Computed values

HSE06+D3(BJ) run on ScInSi2O7 (C2) finished: computed widest gap near the Fermi level = 5.492 eV, computed gap between filled and empty levels = 5.492 eV
DFT-r2SCAN run on W2SeTe3 (P3m1, #156) finished: computed widest gap near the Fermi level = 0.871 eV, computed gap between filled and empty levels = 0.871 eV
HSE03 run on wurtzite CdTe (P63mc) finished: computed widest gap near the Fermi level = 1.428 eV, computed gap between filled and empty levels = 1.428 eV [measured: CdTe (wurtzite, P63mc): band gap 1.53 eV (nanostructure, micro-photoluminescence)]
DFT (LDA) run on corundum-type In2O3 (R-3c, #167) finished: computed widest gap near the Fermi level = 1.073 eV, computed gap between filled and empty levels = 1.073 eV [measured: band gap 3.0 eV (corundum type, approximate)]
HSE03 run on double perovskite Cs2NaScCl6 (Fm-3m) finished: computed widest gap near the Fermi level = 5.343 eV, computed gap between filled and empty levels = 5.343 eV
PBE+D3(BJ) run on ZnSiO3 (R32, #155), neutral antisite Si on the Zn sublattice, calculated in a cell of 40 atoms finished: computed widest gap near the Fermi level = 2.074 eV, computed gap between filled and empty levels = 1.609 eV
DFT-PBEsol run on wurtzite SnC (P63mc, #186), neutral O interstitial defect, calculated in a cell of 36 atoms finished: computed widest gap near the Fermi level = 0.953 eV, computed gap between filled and empty levels = 0.953 eV
r2SCAN0 run on FeSbO4 (Cmmm, #65), neutral O vacancy (next to 2 Fe and 1 Sb), calculated in a cell of 24 atoms finished: computed widest gap near the Fermi level = 3.824 eV, computed gap between filled and empty levels = 3.824 eV, net spin moment of the cell = 0.000 μB, largest spin moment on one atom = 4.325 μB